Simulation summary

DFT-HSE06 predicts that Bi2Mn2S5 [R-3m] has a theoretical E_gap of 1.25 eV. r2SCAN+U gives MnCr2O5 [C2/c] a theoretical E_gap of 0.73 eV. HSEsol predicts that RbLuHfO4 [P2/m] has a theoretical E_gap of 5.21 eV. r2SCAN+U gives rhombohedral NiCr₂TiO₆ [R3] a theoretical E_gap of 2.58 eV. DFT-r2SCAN gives rhombohedral BaThI₆ [R3] a theoretical E_gap of 3.50 eV. DFT-r2SCAN gives quadruple perovskite Cu₃Mn₄ThO₁₂ a theoretical E_gap of 0.00 eV. DFT-r2SCAN predicts that Sc2Pd3Sn3 [P63/mcm] has a theoretical E_gap of 0.00 eV. DFT-HSE06 gives Rb2Ag(CN)2 [P-1] a theoretical E_gap of 2.75 eV. DFT-HSE06 predicts that tetragonal CsReF₈ [P4/nmm] has a theoretical E_gap of 3.70 eV. HSEsol gives monoclinic AcCuMgS₃ [P2₁/m] a theoretical E_gap of 1.94 eV. DFT-HSE06 gives tetragonal SrAl₂Se₄ [I-4] a theoretical E_gap of 3.95 eV. evGW0 gives Li2BeF4 [Fd-3m] a theoretical E_gap of 14.80 eV. DFT-HSE06 predicts that tetragonal Lu₂MoO₆ [I-42m] has a theoretical E_gap of 4.87 eV. DFT-r2SCAN predicts that orthorhombic VRhAs [Pnma] has a theoretical E_gap of 0.12 eV. r2SCAN+U predicts that monoclinic PbV₃O₆(PO₄) [P2₁/c] has a theoretical E_gap of 1.75 eV. DFT-HSE06 predicts that SrAl2O4 [Pc] has a theoretical E_gap of 5.64 eV. In the lab, SrAl2O4 (P21) shows an optical gap of 6.5 eV (onset of fundamental absorption in VUV spectra).